DFT results

SrCdMn<sub>2</sub>F<sub>8</sub> in Cmmm
functional: r2SCAN+U shifted to the HSE06 gap
static refractive index n(0): 1.48
electronic contribution to the dielectric constant: 2.20
refractive index at 589 nm: 1.49
long-wavelength refractive-index anisotropy: 0.024
birefringence at 589 nm: 0.024
ν<sub>d</sub>: 65

Pt<sub>2</sub>Ag<sub>13</sub> in P-1
functional: r2SCAN
mean net atomic charge of Pt from Bader analysis: -0.46 e
mean net atomic charge of Ag from Bader analysis: 0.07 e

FeCoIrGa in F-43m
functional: r2SCAN
bulk elastic modulus: 221 GPa

FeAu<sub>5</sub> in P-62m
functional: r2SCAN
reflectance at a wavelength of 450 nm: 57 %
reflectance at a wavelength of 550 nm: 55 %
reflectance at a wavelength of 633 nm: 66 %
reflectance at a wavelength of 650 nm: 66 %

Nb15Ru in Pm-3m
functional: r2SCAN
remark: metallic, and in good metals electrons carry most of the heat
Wiedemann–Franz estimate of κ<sub>e</sub> at room temperature: 34 W/m-K
K/G: 5.41
speed of longitudinal sound waves: 5.10 km s⁻¹
speed of sound (transverse waves): 1.96 km s⁻¹
mean acoustic wave velocity: 2.23 km s⁻¹
θ<sub>D</sub>: 255 K
glass limit of κ<sub>lat</sub>: 0.74 W/m-K

NaPd<sub>3</sub>O<sub>4</sub> in Pm-3n
functional: r2SCAN
unscreened free-electron (Drude) plasma energy: 2.90 eV
solar absorptivity of the opaque material: 58 %
T<sub>lum</sub> (film thickness 10 nm): 37 %
average interband ε₂ between 800 and 2500 nm: 13

Sc<sub>2</sub>Pd<sub>2</sub>Ag in C2/c
functional: r2SCAN
mean net atomic charge of Sc from Bader analysis: 1.59 e
mean net atomic charge of Pd from Bader analysis: -1.19 e
mean net atomic charge of Ag from Bader analysis: -0.80 e

Nb<sub>4</sub>ZnC<sub>2</sub>P in P-6m2
functional: r2SCAN
V/N: 14.1 Å³/atom

Ca<sub>4</sub>PtCu in C2/c
functional: r2SCAN
absorption cross section per particle volume (C<sub>abs</sub>/V) for a small sphere immersed in water, 400 to 700 nm: 50 μm²/μm³
absorption cross section per particle volume (C<sub>abs</sub>/V) for a small sphere immersed in water, 700 to 1350 nm: 5.4 μm²/μm³

Co<sub>3</sub>Be<sub>2</sub>Ge in P-3m1
functional: r2SCAN
real permittivity ε′ at 633 nm: -2.3
ε<sub>2</sub> at 633 nm: 21

CuNiTe<sub>2</sub> in P-4m2
functional: r2SCAN+rVV10
shortest Cu–Te bond length: 2.54 angstrom
shortest Ni–Te bond length: 2.54 angstrom

CaAg<sub>2</sub>SnSe<sub>4</sub> in I222
functional: r2SCAN+rVV10
mean Ag Bader volume: 22.7 Å³
mean Ca Bader volume: 15.6 Å³
mean Sn Bader volume: 19.2 Å³
mean Se Bader volume: 31.9 Å³

MgMnSe2 in P-4m2
functional: r2SCAN+rVV10 shifted to the HSE06 gap
threshold energy for direct absorption of 1 per micrometer: 3.55 eV
calculated offset of the absorption onset above the band gap: 0.04 eV
threshold energy for direct absorption of 10 per micrometer: 3.86 eV
α<sub>dir</sub>(589 nm): 0.00 per μm
ideal solar conversion efficiency of a 0.5 micron thick PV cell without phonon-assisted absorption: 1.1 %

Sc<sub>4</sub>RuIr<sub>2</sub> in R-3m
functional: r2SCAN
elastic shear modulus: 46.6 GPa
E: 125 GPa
Poisson ratio (ν): 0.34
D<sub>calc</sub>: 8.52 g/cm3
bulk modulus: 132 GPa
universal anisotropy factor A<sub>U</sub>: 0.92

Y<sub>2</sub>IrGa<sub>8</sub> in P4/mmm
functional: r2SCAN
density of electronic states at ε<sub>F</sub>: 0.34 per eV per atom

Na2CoCl4 in Pnma
functional: r2SCAN+U
E<sub>f</sub>: -1.65 eV per atom

Ti4VRu5 in P4/mmm
functional: r2SCAN
E<sub>f</sub>: -0.72 eV per atom

Gd<sub>2</sub>Ir<sub>3</sub>Ge<sub>5</sub> in Ibam
functional: r2SCAN
total magnetic moment per atom: 0.00 μB/atom

HgSbP in P3m1
functional: r2SCAN+rVV10
3p-projected electron count per P site in the occupied bands: 3.7
mean energy of the filled phosphorus 3p states measured from the Fermi level: -3.89 eV

La3N2Br in P63/mmc
functional: r2SCAN
E<sub>f</sub>: -1.64 eV per atom

C5H7NO5S in P21/c
functional: r2SCAN+rVV10
V/N: 9.7 Å³/atom
measured: volume 10.17 Å³/atom (100 K, diffraction)

Ba<sub>2</sub>Au<sub>3</sub>Sn<sub>4</sub>Ge in P-4m2
functional: r2SCAN
5p-projected electron count per Sn site in the occupied bands: 3.0
mean energy of the filled tin 5p states measured from the Fermi level: -2.95 eV
4s-projected electron count per Ge site in the occupied bands: 1.6
mean energy of the filled germanium 4s states measured from the Fermi level: -8.34 eV
4p-projected electron count per Ge site in the occupied bands: 2.9
mean energy of the filled germanium 4p states measured from the Fermi level: -3.39 eV

La<sub>4</sub>AgC in C2/c
functional: r2SCAN
real permittivity ε′ at 633 nm: -3.3
ε<sub>2</sub> at 633 nm: 14

LaNiSn<sub>3</sub> in I4mm
functional: r2SCAN
5s-projected electron count per Sn site in the occupied bands: 1.5
mean energy of the filled tin 5s states measured from the Fermi level: -7.61 eV
5p-projected electron count per Sn site in the occupied bands: 2.6
mean energy of the filled tin 5p states measured from the Fermi level: -3.31 eV

Ir<sub>6</sub>Zn<sub>5</sub>Ge in Cmmm
functional: r2SCAN
bulk elastic modulus: 236 GPa

Rb<sub>2</sub>YUS<sub>4</sub> in P2/m
functional: HSE06
calculated band gap: 0.69 eV

La<sub>2</sub>Ir<sub>2</sub>Sn in C2/c
functional: r2SCAN
worst-axis ρ<sub>0λ</sub>: 42.8 ×10⁻¹⁶ Ω m²

Na3Sr(CO3)(PO4) in P21
functional: r2SCAN
EFG V<sub>zz</sub> (P): -0.53 ×10²¹ V/m²
EFG asymmetry parameter η at the P site: 0.43

K<sub>2</sub>RuONCl<sub>5</sub> in Pnma
functional: r2SCAN
electron DOS effective mass: 11 m_0
effective density of states in the conduction band at room temperature: 9.1e+20 cm^-3
energy separation to the next conduction band: 0.00 eV
hole effective mass m<sub>h</sub>*: 13 m_0
density-of-states mass m<sub>d</sub>* for holes: 11 m_0
effective valence band density of states (300 K): 9.7e+20 cm^-3

Y4Ga2Sn5 in P2/m
functional: r2SCAN
reflectance at a wavelength of 450 nm: 55 %
reflectance at a wavelength of 550 nm: 55 %
reflectance at a wavelength of 633 nm: 57 %
reflectance at a wavelength of 650 nm: 58 %

PdIn<sub>2</sub> in Fm-3m
functional: r2SCAN
remark: metallic, and in good metals electrons carry most of the heat
Wiedemann–Franz estimate of κ<sub>e</sub> at room temperature: 120 W/m-K
K/G: 3.25
speed of longitudinal sound waves: 3.86 km s⁻¹
speed of sound (transverse waves): 1.80 km s⁻¹
mean acoustic wave velocity: 2.03 km s⁻¹
θ<sub>D</sub>: 216 K
glass limit of κ<sub>lat</sub>: 0.53 W/m-K

PaVO<sub>4</sub> in Cmmm
functional: r2SCAN
electron DOS effective mass: 2.2 m_0
effective density of states in the conduction band at room temperature: 7.9e+19 cm^-3
separation between the lowest conduction band and the next one of the same spin: 0.86 eV
absolute energy difference between the majority- and minority-spin conduction band edges: 0.88 eV
hole effective mass m<sub>h</sub>*: 3.3 m_0
density-of-states mass m<sub>d</sub>* for holes: 2.1 m_0